rock-salt CsH in Fm3̄m by BEEF-vdW → calculated band gap 2.59 eV [experiment: band gap = 4.4 eV (at zero pressure)]
LiCu3TiS4 in P-43m by BLYP → volume 19.8 Å³/atom
Gd-Ag compound GdAg₂ in I4/mmm by DFT-PBEsol → volume 21.0 Å³/atom [experiment: volume = 21.84 Å³/atom (diffraction)]
hexagonal Mn₅Si₃ in P6₃/mcm by r2SCAN+D3 → volume 12.4 Å³/atom [experiment: volume = 12.44 Å³/atom (diffraction)]